Computed values

[MS2] PbSe (Fm-3m), on the lattice of PbS (remark: without LO-TO splitting): highest Γ-point phonon frequency = 95 cm-1 [experiment: unstrained PbSe (Fm-3m): zone-centre TO phonon 44 cm⁻¹ (300 K)]
[PET-OMat-S (machine-learned potential)] thorium monosilicide (No. 194), +1.5% uniaxial strain along [0001] (remark: without LO-TO splitting): highest Γ-point phonon frequency = 254 cm-1
[MACE-MPA-0 (machine-learned potential)] GaYAs2 (P3m1) (remark: without LO-TO splitting): highest Γ-point phonon frequency = 225 cm-1
[SevenNet-l3i5 (machine-learned potential)] rock-salt TiN (Fm-3m), +3.6% biaxial strain in the (001) plane, other dimensions held (remark: without LO-TO splitting): highest Γ-point phonon frequency = 462 cm-1
[PET-MAD-S 1.6 (machine-learned potential)] InBSb2 (R3m) (remark: without LO-TO splitting): highest Γ-point phonon frequency = 543 cm-1
[PET-OMat-S (machine-learned potential)] nickel monoselenide (No. 131), +3% uniaxial strain along [001] (remark: without LO-TO splitting): highest Γ-point phonon frequency = 294 cm-1
[DFT (LDA)] 1T-TaS2 (P-3m1), at 4 GPa (remark: without LO-TO splitting): highest Γ-point phonon frequency = 400 cm-1 [experiment: TaS2 (2H, P63/mmc) at ambient pressure: highest zone-centre phonon 404 cm⁻¹ (single crystal, 300 K, Raman spectroscopy)]
[DFT (PBE)] CuAu-ordered In0.5Ga0.5Sb, +3.6% shear strain between [110] and [001] (remark: without LO-TO splitting): highest Γ-point phonon frequency = 196 cm-1